Calculated properties

Formula & Symmetry & System & Theory & Calculated minimum direct energy gap [eV] & experiment \\
\hline
HfZrO₄ & P2₁/c & (010) facet, 4.8 Å thick & HSE06@PBE & 6.079 & - \\
4H-SiC & P63mc & (10-10) surface, 10.7 Å film, hydrogen-capped & r²SCAN & 2.953 & bulk SiC (cubic, F-43m): smallest direct gap = 6.0 eV (300 K) \\
Al₃As₂Sb & P3m1 & (112̄0) facet, 4.2 Å thick & HSE06@PBE & 2.548 & - \\
CdI2-type PtO₂ & - & sheet, 4-layer & HSE06@PBE & 3.503 & - \\
SiSn & F4̄3m & (110) facet, film thickness: 6.4 Å, termination: H & HSE06@PBE & 2.042 & - \\
BAs & P63/mmc & sheet, 1 layer & rev-vdW-DF2 & 0.782 & bulk BAs (zinc blende, F-43m): smallest direct gap = 4.12 eV (300 K, spectroscopic ellipsometry) \\
As2Se3 & P21/c & sheet, 1 layer & HSE06@PBE & 2.442 & bulk As2Se3 (phase not stated): smallest direct gap = 2.0 eV (single crystal, 300 K, optical absorption) \\
AgBP₂S₆ & C2 & - & rVV10 & 1.053 & - \\
ScInN₂ & - & (110) film, ~9 Å slab cut parallel to the {100} planes of the cubic parent structure & HSEsol & 1.561 & - \\
MgCdS₂ & P3m1 & (112̄0) facet, 8.1 Å thick & PBEsol & 2.580 & - \\
Cu2WS2Se2 & Cmm2 & - & HSE06 & 2.334 & - \\
Zn₃SSe₂ & Cmc2₁ & - & PBEsol & 1.556 & - \\
LiC & Immm & - & HSE06@PBE & 4.573 & - \\
SnSiGe₂ & R3m & (112̄0) facet, film thickness: 6.3 Å, termination: H & PBE & 1.433 & - \\
3R-MoSe₂ & R3m & - & LDA & 1.543 & MoSe2 (P63/mmc): smallest direct gap = 1.54 eV (spectroscopic ellipsometry) \\
Sn₂ZnO₃ & P2₁/m & - & HSE03 & 1.405 & - \\
In4Te2SeS & Pm & - & HSE06@PBE & 0.453 & - \\
hexagonal ZnTe & P6₃mc & (101̄0) facet, 3.7 Å thick & HSE06@PBE & 3.056 & ZnTe (P63mc): band gap = 2.3 eV (nanostructure, micro-photoluminescence of single nanowires at room temperature) \\
rock-salt LiF & - & - & PBEsol & 9.088 & band gap = 13.6 eV (direct, at zone centre) \\
SnBiSbTe4 & R-3m & sheet, 1 layer & HSE06 & 1.034 & - \\
HgAs₂O₆ & P3̄1m & (112̄0) facet, 9.9 Å thick & PBEsol & 1.811 & - \\
SnSiO₄ & C222₁ & (110) facet, 5.1 Å thick & PBE0@PBE & 5.421 & - \\
Mg5Se2Te3 & C2/m & (100) surface, 18.3 Å film & PBEsol+D3 & 1.155 & - \\
CdBiS₂Br & C2/m & (010) facet, 4.0 Å thick & HSE06@PBE & 3.322 & - \\